- Cu2Al5 (space group P-1): LDA D(E) averaged from about 0.2 eV below to about 0.2 eV above E_F 0.323 states/eV per atom
- monoclinic CrCl3, isolated sheet, 2-layer-thick film: rev-vdW-DF2 EA 5.05 eV
- Mo1 W2 (010) (space group Fmmm), t_film = 6.7 Å: PBEsol E_vac − E_F 4.92 eV
- HfNbCN (space group R3m), (11-20) surface, 9.5 Å film: PBE E_vac − E_F 3.39 eV
- tr6-CaSi2: r²SCAN D(E) averaged from about 0.2 eV below to about 0.2 eV above E_F 0.146 states/eV per atom
- rock-salt SrS (space group Fm-3m): r2SCAN+D3(BJ) average volume per atom 27.2 Å³ per atom [measured: volume = 27.14 Å³/atom (diffraction)]
- Al1 Ga2 Li3 O6 (space group C2/m): PBE0@PBE calculated energy gap 6.70 eV
- Hf2MoWO10 (space group Cm): PBE calculated energy gap 0.57 eV
- Ge6SiC (space group P3m1): r²SCAN D(E) averaged from about 0.4 eV below to about 0.4 eV above E_F 0.076 states/eV per atom
- Hf1 S2 Se2 Te2 Zr2 (space group C2): PET-OMat-S (machine-learned potential) (remark: doubtful: it includes the strain energy of another functional's geometry) enthalpy of mixing ΔH_mix from the C2 end members Hf3S2Se2Te2 and Zr3S2Se2Te2 -0.404 meV/atom
- Hg1 Mn1 Se1 Te1 (11-20) (space group P3m1), t_film = 8.8 Å: rev-vdW-DF2 (remark: not the ground state; doubtful: it includes the strain energy of another functional's geometry) surface energy per unit area 0.33 J m-2
- Mo1 Si4 W1 (space group P21/m): PBE separation of the closest pair of atoms 2.595 Å